Calculated properties

Task: estimate the PET-OMat-S (machine-learned potential) result for SnGe2Si3N8 (Pm, No. 6) (10 GPa).
Answer: volume 11.5 Å³ per atom

Task: estimate the PET-OMAD-S (machine-learned potential) result for Tl2SnSe3 (P-1, No. 2).
Answer: volume 29.3 Å³ per atom
As measured, Tl2SnSe3 (Pnma) has a volume of 29.10 Å³/atom (diffraction).

Task: estimate the PET-OMat-S (machine-learned potential) result for MnS (R-3m) (+3.6% biaxial strain in the (0001) plane).
Answer: volume 16.5 Å³ per atom
Experiment gives unstrained MnS (F-43m) a volume of 21.95 Å³/atom (diffraction).

Q: What does PET-OMat-S+D3(BJ) (machine-learned potential) give for HfZrSnSe6 (P3m1, No. 156) ((0001) biaxial strain, ε = +2%)?
A: The volume is 25.6 Å³ per atom.

Q: What does Stillinger-Weber (force field) give for ordered HgS0.8Te0.2 (I-4m2, No. 119)?
A: The volume is 26.6 Å³ per atom.

Task: estimate the GGA-PBE result for CsTiOSe (Pmm2, No. 25).
Answer: volume 27.6 Å³ per atom

Task: estimate the GGA-PBE result for Cu2OSe (P-4m2, No. 115).
Answer: volume 15.6 Å³ per atom

Q: What does CHGNet 0.3.0 (machine-learned potential) give for LiBi (P4/mmm, No. 123) (2 GPa)?
A: The volume is 22.6 Å³ per atom.

Q: What does PBE+U give for AgCoRhF6 (P4_2nm, No. 102)?
A: The volume is 13.8 Å³ per atom.

Task: estimate the PET-OMat-S (machine-learned potential) result for TiMoN2 (P63/mmc) (-1% biaxial strain in the (0001) plane).
Answer: volume 9.7 Å³ per atom

Task: estimate the GGA-PBE result for epsilon-FeSi (P213) (-0.5% biaxial strain in the (111) plane).
Answer: volume 10.9 Å³ per atom

Task: estimate the GGA-PBEsol result for Ge3Si2C (Imm2, No. 44) (10 GPa).
Answer: volume 16.2 Å³ per atom

Q: What does GFN1-xTB (tight binding) give for ordered Si0.5Ge0.125Sn0.375 (Cm, No. 8)?
A: The volume is 25.4 Å³ per atom.

Q: What does vdW-DF-cx give for HfSiO4 (P2_1/c, No. 14)?
A: The volume is 10.1 Å³ per atom.
Experimentally, HfSiO4 (I41/amd) has a volume of 10.73 Å³/atom (diffraction).

Q: What does GGA-PBEsol give for HfTiGe2O8 (I-4, No. 82)?
A: The volume is 9.8 Å³ per atom.

Task: estimate the PBEsol+D3 result for cubic LaAlO3 (12 GPa).
Answer: volume 10.1 Å³ per atom
In experiments on LaAlO3 (Pm-3m) at ambient pressure, the volume is 11.08 Å³/atom (diffraction).

Q: What does r2SCAN+D3(BJ) give for ordered In0.5Al0.5P (Ima2, No. 46)?
A: The volume is 22.7 Å³ per atom.

Task: estimate the GGA-PBE result for C54-TiSi2.
Answer: volume 14.2 Å³ per atom
As measured, it has a volume of 14.14 Å³/atom (diffraction).

Q: What does GGA-PBE give for perovskite KFeF3 (remark: not the ground state)?
A: The volume is 14.4 Å³ per atom.
In the lab, KFeF3 (Pm-3m) shows a volume of 13.98 Å³/atom (diffraction).

Q: What does r²SCAN give for Li2AgAl (F-43m, No. 216)?
A: The volume is 15.4 Å³ per atom.
In the lab, Li2AgAl (F-43m) shows a volume of 16.00 Å³/atom (diffraction).

Q: What does GGA-PBEsol give for Fe2CoPtB2 (Pma2, No. 28)?
A: The volume is 9.5 Å³ per atom.

Q: What does GGA-PBEsol give for rock-salt GaP (Fm-3m)?
A: The volume is 16.5 Å³ per atom.
As measured, GaP (F-43m) has a volume of 20.24 Å³/atom (diffraction).

Task: estimate the GGA-PBEsol result for HfCoNiSi2 (I-4m2, No. 119) ((001) biaxial strain, ε = +1.2%).
Answer: volume 13.3 Å³ per atom

Task: estimate the GGA-PBEsol result for TiGe (P6_3/mmc, No. 194).
Answer: volume 20.9 Å³ per atom

Task: estimate the GGA-PBEsol result for WHfSi2 (Pmc2_1, No. 26).
Answer: volume 15.3 Å³ per atom

Task: estimate the PET-OMat-S (machine-learned potential) result for PtNiGeSi (Pm, No. 6).
Answer: volume 14.5 Å³ per atom

Q: What does r²SCAN give for Bi2FeAlO6 (R3, No. 146) ((0001) biaxial strain, ε = +2%) (remark: not the ground state)?
A: The volume is 12.2 Å³ per atom.

Task: estimate the r2SCAN+rVV10 result for Ag2NiSn (Fm-3m) (at 12 GPa).
Answer: volume 15.2 Å³ per atom

Q: What does PET-OMAD-S (machine-learned potential) give for Y2Ga2AlInN6 (P1, No. 1) (under uniaxial strain of +1.5% in the [001] direction)?
A: The volume is 13.7 Å³ per atom.

Task: estimate the MACE-MPA-0 (machine-learned potential) result for Li2TaNbO6 (R3, No. 146).
Answer: volume 11.0 Å³ per atom

Q: What does PBE+D3(BJ) give for WMoS2Se2 (P3m1)?
A: The volume is 18.5 Å³ per atom.

Q: What does GGA-PBEsol give for shandite-type Ni3Pb2Se2 (R-3m) (-1.5% biaxial strain in the (10-10) plane)?
A: The volume is 18.0 Å³ per atom.
As measured, unstrained Ni3Pb2Se2 (R-3m) has a volume of 18.59 Å³/atom (diffraction).